K2ZnS2 (Ibam): calculated and measured properties

### Band gap
| source | value | notes |
|---|---|---|
| HSE06 | 3.82 eV | calculated |
| optB86b-vdW | 2.62 eV | calculated |
| HSEsol | 3.78 eV | calculated |
| PBEsol | 2.70 eV | calculated |
| TM | 2.85 eV | calculated |
| r2SCAN+D4 | 3.22 eV | calculated |
| r²SCAN | 3.29 eV | calculated |
| DD-RSH-CAM | 4.88 eV | calculated |
| r2SCAN+rVV10 | 3.30 eV | calculated |
| an optimally tuned hybrid with spin-orbit coupling | 4.91 eV | calculated |
| expt. | 3.9 eV | optical gap, powder, diffuse reflectance |